DFT results

MS2 run on pyrite-type platinum diantimonide finished: lattice constant a = 6.464 Å [expt.: a = 6.43 Å (powder X-ray diffraction with silicon standard)]
DFT-HSE06 run on pyrite-type manganese ditelluride finished: lattice constant a = 6.986 Å [expt.: a = 6.95 Å (C2 (pyrite type), diffraction)]
OFR2 run on Ni3Si (trinickel silicide) (Pm-3m, no. 221) finished: lattice constant a = 3.461 Å [expt.: a = 3.5 Å (L1_2)]
PBE+D3 run on beta-sodium tetrahydroborate (P4_2/nmc, no. 137) finished: lattice constant a = 4.237 Å, c-axis length = 5.765 Å [expt.: a = 4.332 Å (low-temperature tetragonal, below 190 K, X-ray diffraction)]